DFT-PBE run on tetragonal FeCoBeP (iron cobalt beryllium phosphide) (P4/nmm, tetragonal) finished: net moment = 0.06 μB/atom
r²SCAN+rVV10 run on tetragonal PbBr2 (lead bromide) (P42/mnm, tetragonal) finished: energy of formation = -1.00 eV/atom; vs observed: PbBr2 (Pnma): formation enthalpy -0.9584 eV/atom (298 K)
an independent-particle absorption spectrum (r²SCAN+rVV10, shifted to G0W0's gap) run on orthorhombic Y(BH4)Br2 (I222, orthorhombic), gap: G0W0, wavelength: 589, thickness: 500 finished: Abbe number = 42.7
RPBE against the same mixture run on BaGe6 (R-3c), compare: mixture finished: energy in RPBE above the mixture of its competing phases = 119 meV per atom
DFT (r2SCAN) run on GdWO4Cl (C2/m) finished: volume = 17.9 Å³/atom
DFT-PBE run on orthorhombic SmFe2SiC (Cmcm, orthorhombic), no spin finished: shear modulus = 91 GPa, Young's modulus = 232 GPa
DFT (r2SCAN) run on orthorhombic Lu-Ni compound LuNi (Cmcm, orthorhombic) finished: shear modulus = 29 GPa, Young's modulus = 79 GPa
DFT-PBE run on triclinic CrAsS8 (P1, triclinic) finished: volume = 30.5 Å³/atom
HSEsol run on orthorhombic Ba5In4Te4S7 (Imm2, orthorhombic) finished: volume = 30.9 Å³/atom; vs observed: volume 31.43 Å³/atom (293 K, diffraction)
DFT (r2SCAN) run on tetragonal FeTh2N4 (iron thorium nitride) (I4/mmm, tetragonal) finished: volume = 14.2 Å³/atom
hybrid DFT (HSE06) run on tetragonal ThHfO4 (thorium hafnium oxide) (I41/amd, tetragonal) finished: theoretical band gap = 5.50 eV
DFT (r2SCAN) run on monoclinic SrLaCrTaO6 (P21, monoclinic) finished: net moment = 0.00 μB/atom
r²SCAN+rVV10 run on monoclinic NiSnO2(OH)2 (P21, monoclinic) finished: largest atomic moment = 1.64 μB, magnetisation = 0.00 T, lead of parallel spins over the best other order = -19 meV per magnetic atom
DFT-PBE run on rhombohedral Mg4V4B6O5 (R-3m, rhombohedral) finished: net moment = 0.00 μB/atom
DFT-PBEsol run on Li2GdAu4 (I4/mmm) finished: volume = 18.0 Å³/atom
HSEsol run on hexagonal BaPb2F6 (barium lead fluoride) (P-62c, hexagonal) finished: volume = 15.8 Å³/atom
hybrid DFT (HSE06) run on Rb2CuGaBr6 (I4/m) finished: theoretical least direct gap = 0.54 eV
r²SCAN+rVV10 run on orthorhombic PbSnSe2 (lead tin selenide) (Pmc21, orthorhombic) finished: volume = 27.9 Å³/atom
DFT (r2SCAN) run on CuBO2 delafossite finished: net moment = 0.00 μB/atom
isotropic Eliashberg theory in r²SCAN run on tetragonal Ho-In compound Ho5In3 (I4/mcm, tetragonal) finished: superconducting temperature by isotropic Eliashberg theory in r2SCAN = 0.4 K
DFT (r2SCAN) run on monoclinic Zr2Mo3Ge4 (zirconium molybdenum germanide) (P21/c, monoclinic), no spin finished: density = 8.45 g/cm³, cohesive energy = 5.35 eV/atom, states at Fermi level = 0.63 per eV per atom
r²SCAN+U run on rhombohedral Tl2MnPdCl6 (thallium manganese palladium chloride) (R32, rhombohedral) finished: largest atomic moment = 4.39 μB, magnetisation = 0.00 T, lead of parallel spins over the best other order = -94 meV per magnetic atom
DFT-PBE run on cubic Tb-Mg compound TbMg7 (Im-3m, cubic) finished: shear modulus = 24 GPa, Young's modulus = 59 GPa
DFT (r2SCAN) run on cubic Ca3Sc2Si3O12 (Ia-3d, cubic) finished: net moment = 0.00 μB/atom